* iron sulfide (FeS2) (Pnnm), with the lattice vectors of FeSe2: DFT (PBEsol) compression modulus 53 GPa [lab value: unstrained FeS2 (marcasite, Pnnm): bulk modulus = 146.5 GPa (298 K, DAC XRD compression)]
* gallium aluminum antimonide (GaAlSb2) (P3m1), uniaxially strained by +0.5% along [1-100]: HSE06@PBE calculated band gap 0.79 eV
* indium gallium aluminum nitride (InGa3Al2N6) (P3m1): PET-OMAD-S (machine-learned potential) compression modulus 174 GPa
* In3PAs2 (C222): DFT-LDA E_form -0.22 eV/atom
* CaPbZr2O6 (I-42m), on the lattice of SrPbZr2O6: HSEsol calculated band gap 4.37 eV
* LaLuO2S (P3m1), +1.5% biaxial strain parallel to (0001): SevenNet-l3i5 (machine-learned potential) strain energy Es 4.553 meV atom⁻¹, half-trace of the in-plane stress tensor (compression negative) 2.196 GPa
* gallium aluminum nitride (GaAlN2) (P3m1), P3m1 ordering, 33% unlike pairs: DFT (PBE) E_form -0.94 eV/atom
* gallium aluminum phosphide (Ga7AlP8) (P-4m2), -1.2% biaxial strain parallel to (001): r2SCAN+D3(BJ) hole effective mass mh* harmonically averaged over directions 0.251 m_0, strain energy Es 2.800 meV atom⁻¹, half-trace of the in-plane stress tensor (compression negative) -1.897 GPa
* barium zirconium niobium oxide (Ba2ZrNbO6) (Fm-3m): DFT (PBE) compression modulus 159 GPa
* MnNiC2O6 (R-3), with the lattice vectors of CoNiC2O6: vdW-DF-cx highest spin magnetic moment among all atomic sites 4.454 Bohr magnetons
* hafnium zirconium selenide (HfZrSe4) (P-4m2): vdW-DF-C09 hole effective mass mh* harmonically averaged over directions 0.269 m_0
* Co-Fe compound CoFe (C2/m): EAM (force field) volume per atom 11.4 A^3/atom [lab value: CoFe (Pm-3m): volume = 11.66 Å³/atom (diffraction)]
* TiIr2NbO8 (Cmmm): MACE-MPA-0 (machine-learned potential) volume per atom 11.4 A^3/atom
* potassium copper oxide (KCu3O2) (R-3m), pressurized to 2.5 GPa: BLYP effective mass of electrons 1.29 m_0
* Co-Cu compound CoCu (C2/m): DFT (PBE) E_form 0.12 eV/atom
* Ag-Au-Cu-Bi compound AgAuCuBi (P3m1): DFT (PBEsol) E_form 0.27 eV/atom
* HfTiSiGe (Pm): PET-OMat-S (machine-learned potential) E_form -0.67 eV/atom
* InGaSe2 (P4/mmm): PW91 single-crystal elastic constant C33 81.98 GPa, single-crystal elastic constant C44 19.49 GPa, Poisson's ratio (Voigt–Reuss–Hill average) 0.339, longitudinal sound speed in the polycrystalline material 3.646 km s⁻¹, S-wave velocity of the polycrystalline material 1.799 km s⁻¹, Debye temperature (elastic) 207.8 K
* 3R-CuAlO2, +1.6% biaxial strain parallel to (0001): GW (G₀W₀@PBE) calculated Eg (direct) 3.589 eV
* scandium phosphide (ScP2) (P6/mmm): DFT (r2SCAN) (remark: doubtful: it includes the strain energy of another functional's geometry) E_form -0.54 eV/atom
* Al3PAs2 (Imm2), +2% uniaxial strain along [010]: DFT (PBEsol) volume per atom 22.2 A^3/atom
* Ni-Fe compound NiFe (P-6m2), -2.4% strain along [1-100], no Poisson relaxation: DFT-LDA total magnetic moment per atom 1.41 Bohr magnetons per atom [lab value: unstrained Fe0.5Ni0.5 (alloy, Fm-3m): saturation moment per atom = 1.56 μB (single crystal, 300 K, disordered, volume magnetization)]
* EuPb3 (P4/mmm), +3.6% shear strain between [110] and [001]: DFT (PBEsol) total magnetic moment per atom 0.00 Bohr magnetons per atom
* Co-Ag-Sn compound Co3Ag3Sn2 (Pmm2), +2% (100) biaxial strain, out-of-plane dimension fixed: PET-OMat-S (machine-learned potential) strain energy Es 6.015 meV atom⁻¹, half-trace of the in-plane stress tensor (compression negative) 2.824 GPa
* In2GeSiO7 (Cm), +2.4% biaxial strain in the (001) plane: DFT (PBEsol) volume per atom 12.8 A^3/atom
* magnesium copper sulfide (Mg3CuS4) (P-6m2): DFT (PBE) total magnetic moment per atom 0.00 Bohr magnetons per atom
* hexagonal diamond Si, +4.5% biaxial strain parallel to (0001): hybrid DFT (HSE06) calculated Eg (direct) 0.860 eV [lab value: unstrained Si (diamond, Fd-3m): smallest direct gap = 3.3 eV (300 K)]
* elpasolite Cs2KInF6 (Fm-3m): HSE06@PBE calculated Eg (direct) 7.693 eV
* tantalum titanium carbide (TaTi2C3) (P-6m2): DFT (PBE) DOS near EF (about ±0.4 eV) 0.265 states/eV per atom
* SnHf3C2Ge2 (P3m1): PET-OMat-S (machine-learned potential) lowest Γ-point phonon frequency excluding acoustic modes (imaginary reported as negative) -25.99 cm-1
* 2H-MoTe2 (P63/mmc), -1% uniaxial strain along [11-20]: r2SCAN+rVV10 (remark: without LO-TO splitting) highest-frequency Γ mode without LO–TO splitting 293 cm-1 [lab value: unstrained MoTe2 (P63/mmc): highest zone-centre phonon = 290 cm⁻¹ (micro-Raman)]
* B2 CoAl (Pm-3m): AM05 volume per atom 11.2 A^3/atom